Simulation summary

IrScAs (P6̄2m) by DFT (PBEsol) => calculated band gap 0.0 eV
MoHfN₂ (P6̄m2), +1.2% (112̄0) biaxial strain by DFT (PBE) => strain normal to the (11-20) plane -0.781 %
ordered In₀.₅Ga₀.₅As (P3m1), with the lattice vectors of InGaP₂ by hybrid DFT (HSE06) => calculated band gap 0.9 eV [measured: unstrained In0.5Ga0.5As (alloy, F-43m): band gap = 0.75 eV]
GaHF2 (P4/mmm) by DFT (PBE) (remark: doubtful) => static permittivity 27
Y2Zr2O7 (Fd-3m), -0.8% biaxial strain in the (001) plane by r2SCAN+rVV10 => energy relative to the unstrained cell 1.760 meV/atom, mean in-plane stress, positive in tension -2.837 GPa
GeSi3O8 (Immm) by DFT (PBE) => energy of formation -2.3 eV per atom
WMo3Te8 (Imm2), at 6 GPa by r2SCAN+rVV10 (remark: doubtful: two programs disagree under rev-vdW-DF2) => hole mass (harmonic mean over directions) 1.238 m_e
ZnLi₆O₄ (P4₂/nmc) by hybrid DFT (HSE06) => calculated smallest direct gap 5.296 eV
YLuAl2O6 (R3) by LAK (remark: doubtful) => hole mass (harmonic mean over directions) 1.774 m_e
SnMo₂TiS₈ (C2/m), uniaxially strained by +1.5% along [100] by DFT (PBEsol) => lattice constant a 11.62 Å, lattice constant b 6.446 Å, lattice constant c 7.378 Å, density 4.316 g/cm³, mean distance to the nearest neighbour 2.418 Å, shortest distance from Mo to its first shell of neighbours 2.394 Å
PdCo₅ (Amm2), +3% (001) biaxial strain by DFT (PBEsol) => density of states within about 0.4 eV of the Fermi level 1.041 states/eV per atom, spin polarisation near the Fermi level -66.98 %, largest spin moment on one atom 1.764 μB, mean in-plane stress, positive in tension 10.87 GPa
WMo3O12, sheet, +2% biaxial strain in its plane by DFT (r2SCAN) => mean electron mass 0.77 electron masses
CuNaClBr (R3m) by DFT (PBE) => mean electron mass 0.27 electron masses
zincblende cadmium(II) sulfide, uniaxially strained by -1.5% along [001] by WC => calculated band gap 0.9 eV [measured: unstrained CdS (zincblende, F-43m): band gap = 2.4 eV (300 K, direct)]
wurtzite GaAs (P63mc) by DFT (r2SCAN) => shear modulus (Hill average) 46.57 GPa, Young's modulus (Hill average) 115.2 GPa, elastic constant C11 140.2 GPa, elastic constant C12 46.06 GPa, elastic constant C13 27.09 GPa [measured: GaAs (F-43m): Young's modulus = 117 GPa; GaAs (phase not stated): shear modulus = 46.6 GPa (isotropic average)]
Co₂MoTa (Cmmm) by DFT (PBE) (remark: doubtful: the k-mesh, or the interpolation on it, may be too coarse) => density of states within about 0.2 eV of the Fermi level 0.975 states/eV per atom, mean Fermi velocity 3.766 10⁵ m/s
NiCoFe₂ (I4/mmm) by DFT (PBE) => calculated band gap 0.0 eV
Tl₂TeCl₆ (Fm3̄m), uniaxially strained by -1% along [001] by DFT (LDA) => lowest optical phonon at the zone centre (negative if imaginary) -46.59 cm⁻¹
MgLa4P4O (P-43m) by HSE03 => calculated smallest direct gap 0.484 eV
ordered ZrS₁.₅Se₀.₅ (P6̄m2) by GFN1-xTB (tight binding) (remark: doubtful: it relaxed to a cell whose proportions differ from the given one's by over 8%; without LO-TO splitting) => top optical phonon 335 cm⁻¹
SiC₃ (Pmm2), P = 2 GPa by PBE+D3(BJ) => longest distance from C to its first shell of neighbours 1.677 Å, change in volume -4.607 %
ordered W₀.₂₅Mo₀.₇₅N (P6̄m2), +2.4% [112̄0]/[11̄00] shear strain by revPBE => density of states within about 0.2 eV of the Fermi level 0.361 states/eV per atom
Al2PSb (R3m) by DFT (PBE) => density 3.396 g/cm³, mean distance to the nearest neighbour 2.468 Å
γ-CuTi-type AgTi, -0.75% (001) biaxial strain by PW91 => volume 17 Å³ per atom [measured: unstrained AgTi (P4/mmm): volume = 17.17 Å³/atom (diffraction)]
NaCl-type zirconium monophosphide, P = 7.5 GPa by DFT (r2SCAN) (remark: without LO-TO splitting) => top optical phonon 344 cm⁻¹
TlAgTe (Pnma) by rev-vdW-DF2 (remark: doubtful: it includes the strain energy of another functional's geometry) => energy of formation -0.2 eV per atom [measured: formation enthalpy = -62.8 kJ/mol (298 K, EMF)]
Ti4S7Te (Pm), +2% biaxial strain in the (001) plane by DFT (r2SCAN) (remark: doubtful) => density of states within about 0.4 eV of the Fermi level 0.366 states/eV per atom
Nb₅Te₄ (I4/m) by MACE-MPA-0 (machine-learned potential) => energy of formation -0.4 eV per atom
SnGeBi4Te8 (C2/m) by HSE06@PBE => calculated band gap 0.7 eV
Li5BiO (F-43m), at 2 GPa by DFT (PBEsol) => volume 16 Å³ per atom
CdSeMoO₆, two-dimensional crystal, both in-plane lattice constants changed by +3% by rSCAN => hole mass (harmonic mean over directions) 2.287 m_e
CoRuGeSi (P4mm) by SevenNet-0 (machine-learned potential) => shear modulus (Hill average) 20.31 GPa, Young's modulus (Hill average) 58.89 GPa, elastic constant C11 246.9 GPa, elastic constant C12 149.3 GPa, elastic constant C13 180.5 GPa, elastic constant C33 249.4 GPa